Computed values

| Compound | Symmetry | Theory | Remark | ω_max(Γ) [cm-1] | measured |
|---|---|---|---|---|---|
| Pd3Au5 | I4/mmm | EAM (force field) | without LO-TO splitting | 165 | - |
| antifluorite dilithium telluride | - | DFT-PBE | without LO-TO splitting | 294 | - |
| tetragonal barium metatitanate | - | rigid-ion Morse (force field) | doubtful; without LO-TO splitting | 644 | highest zone-centre phonon 515 cm⁻¹ (single crystal, Raman) |
| FePt2 | I4/mmm | EAM (force field) | without LO-TO splitting | 230 | - |